{"compound": "orthorhombic YInO₃", "method": "GAM", "theoretical band-gap energy [eV]": 3.15, "expt.": "YInO3 (P63cm): band gap = 3.8 eV (powder, diffuse reflectance edge)"}
{"compound": "Ba₂AgAs", "space_group": "R3̄m", "method": "HLE16", "theoretical band-gap energy [eV]": 1.45}
{"compound": "Heusler GdPd₂In", "system": "(001) in-plane biaxial strain of -1%", "method": "DFT-HSE06", "theoretical band-gap energy [eV]": 0.00}
{"compound": "CaF₂", "space_group": "Fm3̄m", "system": "starting from the CaF2 prototype", "method": "DFT-HSE06", "theoretical band-gap energy [eV]": 9.35, "expt.": "band gap = 12.2 eV"}